defect chalcopyrite CdGa2Te4 in I-4, (100) plane strained biaxially by -1% by GGA-PBEsol -> V/N 31.1 A^3/atom [expt.: unstrained CdGa2Te4 (I-4): volume 31.32 Å³/atom (diffraction)]
ordered Zn0.5Cd0.5CO3 in R-3 by r²SCAN+D3(BJ)-ATM -> V/N 10.3 A^3/atom
α-Si3N4 by GFN1-xTB (tight binding) -> V/N 11.4 A^3/atom [expt.: volume 10.49 Å³/atom (diffraction)]
ordered Sr0.5Ba0.5PbS3 in I-42m, at 3 GPa by PET-OMAD-S (machine-learned potential) -> V/N 26.2 A^3/atom
Cd1 Sb2 Si1 in P4/mmm by SevenNet-0 (machine-learned potential) -> V/N 24.3 A^3/atom
Co1 Ni4 Si10 in R-3m, -2% [0001] uniaxial strain by GGA-PBE -> V/N 13.1 A^3/atom
Ni1 O6 Sr2 W1 in P4/mcc by CHGNet 0.3.0 (machine-learned potential) (remark: not the ground state) -> V/N 12.9 A^3/atom [expt.: Ni1 O6 Sr2 W1 (I4/m): volume 12.22 Å³/atom (diffraction)]
Bi1 Li1 Mg1 in P4/nmm by optB88-vdW -> V/N 23.8 A^3/atom
Ni3 Pd1 Ru4 Si4 in Pm, +1% [010] uniaxial strain by PET-OMat-S (machine-learned potential) -> V/N 12.7 A^3/atom
ε-Ti2N in P42/mnm, +3% [100] uniaxial strain by MACE-MPA-0 (machine-learned potential) -> V/N 12.5 A^3/atom [expt.: unstrained Ti2N (P42/mnm): volume 12.37 Å³/atom (diffraction)]
SiMoN2F4 in Amm2 by rev-vdW-DF2 -> V/N 15.2 A^3/atom
rhombohedral BiFeO3 in R3c, -2% [0001] uniaxial strain by GGA-PBEsol -> V/N 11.9 A^3/atom [expt.: unstrained BiFeO3 (R3c): volume 12.48 Å³/atom (diffraction)]
ZrGeO4 in P21/m, at 6 GPa by MACE-MPA-0 (machine-learned potential) -> V/N 11.2 A^3/atom [expt.: ZrGeO4 (I41/a) at ambient pressure: volume 10.41 Å³/atom (diffraction)]
ordered KTa0.5Nb0.5O3 in R3m, (0001) plane strained biaxially by -1.5% by LDA -> V/N 12.1 A^3/atom
ordered CdS0.8Te0.2 in I-4m2 by GGA-PBEsol -> V/N 26.5 A^3/atom
Co1 Mn2 Ni1 Sb2 in R3m, at 12 GPa by MACE-MPA-0 (machine-learned potential) -> V/N 15.6 A^3/atom